Computed values

According to PBEsol, Hf_{Zr} in ZrMoAl₆ (P4/mmm, tetragonal) (1 in 4) has a substitution energy of 0.3 eV. At the MS0 level, P_{Se} (site 2 of 3) in Ta₂PdSe₆ (C2/m, monoclinic) (1 in 18) shows a density of states within about 0.4 eV of the Fermi level of 0.227 states/eV per atom. At the PBEsol level, RbGeSbBr₆ (P312, trigonal) shows a formation energy of -1.0 eV per atom. At the BEEF-vdW level, Sn_{Ga} (site 3 of 3) in Y₄ZnGa₃ (Pmm2, orthorhombic) (1 in 12) shows a density of states within about 0.4 eV of the Fermi level of 0.971 states/eV per atom. As measured, Zr3Sn (Pm-3n) has a volume of 22.31 Å³/atom (diffraction). At the PBEsol level, Zr₃Sn (Pm3̄m, cubic) shows a volume of 21 Å³ per atom. At the HSE06 level, the (11-20) surface of HgSnSe (P3m1) (4.1 Å film) shows a surface energy of 0.2 J/m². According to HSE06, Y₄Sc₂O₉ (P2₁/c, monoclinic) has a calculated band gap of 5.2 eV. At the HSE06 level, the ScBiO₃ (100) surface (Pnma, orthorhombic) (5.8 Å film) shows a calculated smallest direct gap of 3.773 eV. According to MACE-MPA-0 (machine-learned potential), HfNbPd (P4/nmm, tetragonal) has an elastic constant C44 of 56.22 GPa, a Poisson's ratio (Hill average) of 0.320, a longitudinal speed of sound in a polycrystal of 4.268 km/s, a transverse speed of sound in a polycrystal of 2.194 km/s and an elastic Debye temperature of 277.7 K. At the vdW-DF-cx level, the IrCoNi₂Al₄ (100) surface (I4mm, tetragonal) (10.0 Å film) (remark: doubtful: it includes the strain energy of another functional's geometry) shows a surface energy of 2.2 J/m². At the r2SCAN level, the (110) surface of Au2AgZn (P4/mmm) (8.5 Å film) shows a density of states within about 0.2 eV of the Fermi level of 0.257 states/eV per atom. According to r2SCAN, LiTaIrAl (F4̄3m, cubic) has a calculated widest gap near the Fermi level of 0.673 eV and a calculated gap between filled and empty levels of 0.673 eV.